DFT results

formula & space group & measured & theory & mean atomic volume [Å^3/atom] \\
\hline
α-AgVO3 & - & volume = 14.08 Å³/atom (diffraction) & r²SCAN & 14.4 \\
Ti4ZnGa11 & No. 99 & - & r²SCAN & 15.3 \\
TiV2 & I4/mmm & - & r²SCAN & 15.4 \\
NaBa16Ag7Sc8O32 & No. 139 & - & r²SCAN & 18.0 \\
Fe4Co3 & R-3m & - & r²SCAN & 11.4 \\
chalcopyrite GaAlN2 & - & - & r2SCAN+rVV10 & 10.8 \\
MgMn4O8 & No. 44 & - & HSE & 10.9 \\
marcasite-type RuAs2 & - & volume = 16.61 Å³/atom (diffraction) & r2SCAN+rVV10 & 16.7 \\